| crystal | symmetry | case | method | remark | result | experiment |
|---|---|---|---|---|---|---|
| MoNbS4 | No. 164 | +1.6% biaxial strain in the (0001) plane, other dimensions held | r²SCAN+D3(BJ) | - | E_strain 7.564 meV per atom; mean in-plane stress σ_∥ (positive = tensile) 4.114 GPa | - |
| BiInLaO6Sc | No. 6 | - | LDA | - | harmonic average of the effective mass of holes over crystal directions 1.978 m0 | - |
| LiAgGeS3 | P21 | - | PET-MAD-S 1.6 (machine-learned potential) | - | formation energy -0.69 eV atom⁻¹ | - |
| B3N4Sb | No. 187 | - | vdW-DF | - | D(E) averaged from about 0.2 eV below to about 0.2 eV above E_F 0.286 states/eV per atom | - |
| CuAu-ordered Ga2PAs | P-4m2 | - | r²SCAN+D3(BJ) | - | C33 111.2 GPa; C44 69.10 GPa; VRH Poisson's ratio 0.229; hardness (Vickers, empirical estimate) 8.032 GPa; polycrystalline longitudinal sound velocity 5.610 km s⁻¹; transverse elastic wave velocity in the polycrystal 3.328 km s⁻¹ | - |
| O5V2 | No. 2 | +2% biaxial strain in the (100) plane | HSE | - | calculated lowest direct bandgap 3.088 eV | unstrained O5V2 (Pmmn): smallest direct gap 2.3 eV (powder, diffuse reflectance) |
| C2NbTa | No. 187 | +2.4% biaxial strain in the (10-10) plane | GGA-PBE | - | unit-cell parameter c 10.98 Å; mass density 10.43 g cm⁻³; average nearest-neighbour interatomic distance 2.231 Å; distance from tantalum to the closest atom in its first coordination shell 2.195 Å; maximum distance from Ta to its first-shell neighbors 2.356 Å; lattice strain Δd/d_0 of the (10-10) planes -1.422 % | - |
| AlC3Nb4 MAX phase | - | -1.5% biaxial strain in the (11-20) plane | GGA-PBE | - | atomic volume 12.7 A^3/atom | - |
| LaNb2O8Y | No. 5 | +2.25% shear strain between [100] and [010] | GGA-PBE | - | electron effective mass 1.36 m0 | - |
| B3Co4 | No. 15 | +1.5% biaxial strain in the (100) plane | GGA-PBE | - | unit-cell edge length a 6.227 Å; unit-cell parameter b 4.978 Å; unit-cell parameter c 7.770 Å; mass density 7.525 g cm⁻³; average nearest-neighbour interatomic distance 1.978 Å; distance from boron to the closest atom in its first coordination shell 1.878 Å | - |
| Al2As6Ga3Sc | No. 156 | - | r²SCAN | - | harmonic average of the effective mass of holes over crystal directions 0.297 m0 | - |
| GaO6Sc3 | No. 146 | +1% biaxial strain in the (0001) plane | r²SCAN | - | electron effective mass 1.96 m0 | - |
| NbMoN2 | P-6m2 | at 2.5 GPa | r²SCAN+rVV10 | - | D(E) averaged from about 0.2 eV below to about 0.2 eV above E_F 0.431 states/eV per atom; Fermi velocity averaged over the Fermi surface 5.001 10⁵ m/s | - |
| InSe | - | 2D slab | LDA | - | E_vac − E_CBM 4.89 eV | - |
| O6SnSr2Ti | No. 123 | - | GGA-PBE | - | calculated lowest direct bandgap 2.378 eV | - |
| ZrVSe2Te2 | - | sheet | GGA-PBEsol | doubtful | work function φ 4.86 eV | - |
| Cd4O4PY | No. 123 | - | GGA-PBE | - | bulk elastic modulus 87 GPa | - |
| Cr | Im-3m | at 6 GPa | r²SCAN | - | atomic volume 11.0 A^3/atom | Cr (Im-3m) at ambient pressure: volume 11.99 Å³/atom (diffraction) |
| NiO4PTl | No. 15 | - | r²SCAN | - | net magnetization 0.00 μB per atom | - |
| C4SiTi6V | No. 187 | +1% biaxial strain in the (10-10) plane | GGA-PBEsol | - | atomic volume 12.1 A^3/atom | - |
| B3 AlP | - | - | GFN1-xTB (tight binding) | - | atomic volume 21.5 A^3/atom | - |
| Rb2PtH6 | Fm-3m | - | RPBE | - | calculated band gap 4.23 eV | - |
| CoCuF5K | No. 74 | - | PBE+U | - | unit-cell edge length a 6.145 Å; unit-cell parameter b 7.404 Å; unit-cell parameter c 10.49 Å | - |
| CoNi2O6W | No. 146 | at 4 GPa | GGA-PBE | - | relative change in volume ΔV/V_0 -2.405 % | - |
| 4H-CSi | - | at 6 GPa | TPSS | - | calculated lowest direct bandgap 3.469 eV | CSi (cubic, F-43m) at ambient pressure: smallest direct gap 6.0 eV (300 K) |
| CoMnNiPt | No. 74 | -3% biaxial strain in the (001) plane | WC | - | D(E) averaged from about 0.2 eV below to about 0.2 eV above E_F 1.183 states/eV per atom; spin polarization near E_F 26.74 %; highest spin magnetic moment among all atomic sites 2.767 μB | - |
| Mn2S3Zn | No. 12 | Immm order | optB88-vdW | not the ground state | calculated band gap 0.00 eV | - |
| C7Si6Sn | No. 160 | +2% biaxial strain in the (11-20) plane | GFN1-xTB (tight binding) | - | harmonic average of the effective mass of holes over crystal directions 1.235 m0 | - |
| CN2Ta3 | No. 38 | +2.25% uniaxial strain along [010], other dimensions held | GGA-PBE | - | D(E) averaged from about 0.4 eV below to about 0.4 eV above E_F 0.231 states/eV per atom; E_strain 8.887 meV per atom; uniaxial stress (tension positive) 10.68 GPa | - |
| rhombohedral graphite (C) | - | +1% biaxial strain in the (0001) plane | r²SCAN+rVV10 | - | atomic volume 8.9 A^3/atom | unstrained C (R-3m): volume 8.74 Å³/atom (diffraction) |
| half-Heusler NiSbSc | - | - | GGA-PBEsol | - | VRH Poisson's ratio 0.239; polycrystalline longitudinal sound velocity 5.579 km s⁻¹; transverse elastic wave velocity in the polycrystal 3.268 km s⁻¹; θ_D from the mean sound velocity 409.1 K | - |
| WMoSe2Te2 | P-6m2 | -1.2% biaxial strain in the (0001) plane | LDA | - | electron effective mass 0.41 m0 | - |